Computed values

rock-salt YS (Fm-3m, cubic); LAK; V/N 21.8 Å³ per atom; vs measured: volume 20.65 Å³/atom (diffraction)
ordered Sn0.25Si0.75O2 (R3m, rhombohedral); rigid-ion Morse (force field); V/N 19.6 Å³ per atom
HfZr3N4 (C2/m), -1.2% uniaxial strain along [100]; DFT-PBEsol; V/N 11.6 Å³ per atom
ordered ZnS0.5Se0.5 (P3m1, trigonal), (0001) biaxial strain, ε = -1.5%; PET-OMat-S (machine-learned potential); V/N 21.4 Å³ per atom